compound; symmetry; functional; remark; ω_max(Γ) [cm^-1]; expt.
rutile ruthenium oxide; -; B3LYP; without LO-TO splitting; 756; highest zone-centre phonon 716 cm⁻¹ (rutile, single crystal, B2g, highest of Raman-active modes only, Raman scattering)
NaCl-type barium monoselenide; -; DFT-PBEsol; without LO-TO splitting; 107; highest zone-centre phonon 100 cm⁻¹ (infrared reflection TO mode)
zincblende zinc(II) sulfide; F-43m; HSEsol; without LO-TO splitting; 284; highest zone-centre phonon 277.5 cm⁻¹ (16 K, Raman scattering)
Ti3GeC2; P63/mmc; BEEF-vdW; without LO-TO splitting; 655; highest zone-centre phonon 664 cm⁻¹ (highest Raman-active mode, A1g, Raman spectroscopy)
Ti₂InC MAX phase; -; PBEsol, harmonic, on the crystal relaxed again in that; without LO-TO splitting; 651; -
fluorite-type SrCl2; Fm-3m; r²SCANh; without LO-TO splitting; 183; -
hexagonal close-packed zinc metal; -; PET-MAD, harmonic, on a structure that the potential relaxed and DFT didn't; without LO-TO splitting; 113; highest zone-centre phonon 4.57 THz, or 152 cm⁻¹ (hcp, 80 K, Γ3+ mode)
fluorite europous fluoride; -; optB86b-vdW; without LO-TO splitting; 281; -
indium monoarsenide (InAs); -; B3LYP; without LO-TO splitting; 201; highest zone-centre phonon 217 cm⁻¹ (at room temperature, by Raman scattering)
c-boron nitride; -; r²SCAN+D3; without LO-TO splitting; 1053; highest zone-centre phonon 1056 cm⁻¹ (zinc blende (cubic), Raman scattering)
titanium trisulphide (TiS₃); P2₁/m; vdW-DF3-opt2; without LO-TO splitting; 531; highest zone-centre phonon 559 cm⁻¹ (298 K, Ag mode, Raman)
inverse spinel diiron nickel tetraoxide; Imma; RPBE; without LO-TO splitting; 579; NiFe2O4 (spinel, Fd-3m): highest zone-centre phonon 700 cm⁻¹ (powder, Raman)
caesium hexafluorohafnate (Cs₂HfF₆); P-3m1; revTPSS; without LO-TO splitting; 577; -
Sc3CrO6; R-3; vdW-DF2; without LO-TO splitting; 647; -
olivine lithium nickel phosphate; -; B3LYP; without LO-TO splitting; 1135; -
anatase (titanium(IV) oxide); -; DFT (LDA); without LO-TO splitting; 637; highest zone-centre phonon 639 cm⁻¹ (anatase, powder, Raman)
B2 caesium iodide; -; HSE06+D3; without LO-TO splitting; 66; highest zone-centre phonon 63.7 cm⁻¹ (give or take 1.7)
rock-salt RbBr; Fm-3m; rVV10; without LO-TO splitting; 96; RbBr (Fm-3m): highest zone-centre phonon 88 cm⁻¹ (film, far-infrared transmission)
NaCl-type strontium monoxide; -; PBE0; without LO-TO splitting; 209; highest zone-centre phonon 224.2 cm⁻¹ (TO mode)
beta-MnS; F-43m; r²SCANh; without LO-TO splitting; 283; MnS (rock salt, Fm-3m): highest zone-centre phonon 185 cm⁻¹ (infrared reflectance)
rock-salt CrN; Fm-3m; rVV10; without LO-TO splitting; 521; CrN (Fm-3m): highest zone-centre phonon 403 cm⁻¹ (film, 300 K, far-infrared ellipsometry)
orthorhombic PdSe2; Pbca; MS2; without LO-TO splitting; 270; highest zone-centre phonon 271.5 cm⁻¹ (orthorhombic puckered pentagonal layered, 300 K, Raman)
thallous chloride (TlCl); Pm-3m; r²SCAN-L; without LO-TO splitting; 49; zone-centre TO phonon 63 cm⁻¹ (infrared reflectivity oscillator fit)
spinel zinc gallium oxide; Fd-3m; r²SCAN+rVV10; without LO-TO splitting; 716; highest zone-centre phonon 706 cm⁻¹ (powder, Raman)
β-triniobium octabromide; -; r²SCAN+rVV10, harmonic; without LO-TO splitting; 308; highest zone-centre phonon 310 cm⁻¹ (300 K, polarized Raman scattering)
chromic bromide (CrBr₃); R-3; DFT-PBE; without LO-TO splitting; 290; highest zone-centre phonon 278 cm⁻¹ (rhombohedral BiI3 type, single crystal, Raman spectroscopy)
epsilon-iron monosilicide; P2₁3; MS2; without LO-TO splitting; 489; highest zone-centre phonon 454 cm⁻¹ (cubic B20, single crystal, 4 K, far-infrared reflectivity)
bismuth manganese trioxide (BiMnO₃); C2/c; PBEsol, harmonic, on the crystal relaxed again in that; without LO-TO splitting; 528; highest zone-centre phonon 628 cm⁻¹ (monoclinic distorted perovskite, single crystal, 10 K, infrared reflectivity)
yttrium barium cuprate (Ba₂YCu₃O₇); Pmmm; revTPSS; without LO-TO splitting; 580; -
Li₃NiCoMnO₆; C2; r²SCAN+D3; without LO-TO splitting; 616; -
zinc chromite (ZnCr₂O₄); Fd-3m; r²SCAN+rVV10; without LO-TO splitting; 694; highest zone-centre phonon 688 cm⁻¹ (cubic spinel, single crystal, 300 K, Raman scattering)
rocksalt lithium bromide; Fm-3m; r²SCAN0; without LO-TO splitting; 158; LiBr (Fm-3m): highest zone-centre phonon 171 cm⁻¹ (film, 295 K, far-infrared transmission minimum)